{"formula": "Li4Cl3Br", "sg": "Pm-3m", "xc": "DFT-HSE06", "computed widest band gap in the vicinity of the Fermi level [eV]": 7.416, "computed energy gap between occupied and unoccupied states [eV]": 7.416}
{"formula": "NbLi3O4", "sg": "Pmn2_1", "xc": "DFT-PBEsol", "average volume per atom [Å³/atom]": 11.1, "experiment": "NbLi3O4 (C2/m): volume = 9.48 Å³/atom (300 K, diffraction)"}
{"formula": "SrPd2Al", "sg": "P63/mmc", "case": "(10-10) surface, 11.3 Å film", "xc": "DFT-PBEsol", "D(E) averaged from about 0.2 eV below to about 0.2 eV above EF [states/eV per atom]": 0.566}
{"formula": "GaAgS2O8", "sg": "C2/m", "xc": "DFT-HSE06", "average volume per atom [Å³/atom]": 13.1}
{"formula": "Ga4Ta2Sc(101)", "sg": "I4/mmm", "case": "12.6 Å thick", "xc": "DFT-r2SCAN", "D(E) averaged from about 0.2 eV below to about 0.2 eV above EF [states/eV per atom]": 0.505}
{"formula": "melilite-type CuBa2Ge2O7", "xc": "r2SCAN+rVV10", "average volume per atom [Å³/atom]": 16.1}
{"formula": "SbAs3Te6", "sg": "P21/m", "case": "P substituting for As (site 1 of 3), 1 in 12", "xc": "vdW-DF2", "computed widest band gap in the vicinity of the Fermi level [eV]": 0.339, "computed energy gap between occupied and unoccupied states [eV]": 0.339}
{"formula": "Pb3AgLa5", "sg": "P6_3/mcm", "xc": "r2SCAN+SOC", "D(E) averaged from about 0.4 eV below to about 0.4 eV above EF [states/eV per atom]": 0.933}